DFT results

CoPt2NiSi2 [R3m], 20 GPa | DFT-PBEsol | DOS within ~0.2 eV of EF 0.298 states/eV per atom
SnCdSSe [P4/mmm] | rVV10 | atomic volume 25 Å^3/atom
HfZrCoP [P21/m] | DFT-PBE | atomic volume 16 Å^3/atom
SnGeSSe [Pmc21] | optB88-vdW | directionally averaged hole effective mass (harmonic mean) 0.400 m0
2H-WSe2, 6 GPa | PBE+D3(BJ) | (V − V0)/V0 -7.891 %
TiSi2 [Fm-3m] | MACE-MPA-0 (machine-learned potential) | lowest Γ-point phonon frequency excluding acoustic modes (imaginary reported as negative) 217.7 cm^-1
ThCd2 [P6/mmm] | DFT-PBEsol | atomic volume 25 Å^3/atom
ZnSnAs2 [I-42d], fixed ZnGeAs2 cell | WC | bulk modulus B 100 GPa
TiMoN2 [P-3m1], P-3m1 atomic arrangement with 25% mixed pairs | DFT-PBE | atomic volume 10 Å^3/atom
HfCl4 [P2/c] | DFT-PBE | calculated electronic band gap 3.9 eV
V2S5 [Cmmm], at 1.5 GPa | DFT (LDA) (remark: doubtful) | atomic volume 20 Å^3/atom
W2MoO9 [Cmmm], biaxial ε∥ = -1%, (010) plane | DFT-PBE | first-shell W bond distance (max.) 1.916 Å | strain perpendicular to the (010) plane 0.319 %
ZnSiN2 [P3m1], under uniaxial strain of +1% in the [0001] direction | HSE06@PBE | calculated electronic band gap 2.2 eV
HfGeSi2O8 [Pmmm] | SevenNet-0 (machine-learned potential) | atomic volume 10 Å^3/atom
In2O3 [R-3], +1.8% [0001]/[11-20] shear strain | DFT-r2SCAN (remark: doubtful) | directionally averaged hole effective mass (harmonic mean) 1.938 m0
TiPtNi2Si8 [Cmmm] | DFT-PBEsol | atomic volume 14 Å^3/atom
TiSiC2 [P3m1], 3 GPa | DFT-PBE | me* 0.93 m0
hexagonal Li3P [P63/mmc], -0.5% biaxial strain in the (11-20) plane | DFT-PBEsol (remark: without LO-TO splitting) | highest Γ-point phonon frequency 496 cm^-1
Sc2AlY3N6 [P2/m] | DFT-PBEsol | isotropic shear modulus μ (Hill approximation) 120.3 GPa | modulus of elasticity (Hill average) 296.8 GPa | Voigt-Reuss-Hill Poisson ratio ν_VRH 0.234 | longitudinal wave velocity of the polycrystalline aggregate 8.116 km/s | aggregate shear-wave velocity VS 4.786 km/s | elastic-constant Debye temperature TD 683.6 K
hafnon (HfSiO4) | DFT-PBE | atomic volume 11 Å^3/atom [experiment: volume 10.73 Å³/atom (diffraction)]
fluorite-type CoSi2 [Fm-3m], -1% biaxial strain in the (001) plane | PW91 (remark: without LO-TO splitting) | highest Γ-point phonon frequency 342 cm^-1
Cd3Zn2S5 [R3m], under uniaxial strain of -2% in the [11-20] direction | PET-OMat-S (machine-learned potential) | atomic volume 24 Å^3/atom
SnSiO4 [Pmma] | DFT-PBE | atomic volume 23 Å^3/atom
ZrCrN2 [P4/mmm], biaxial ε∥ = +0.75%, (001) plane | DFT-PBEsol | strain perpendicular to the (001) plane -0.240 %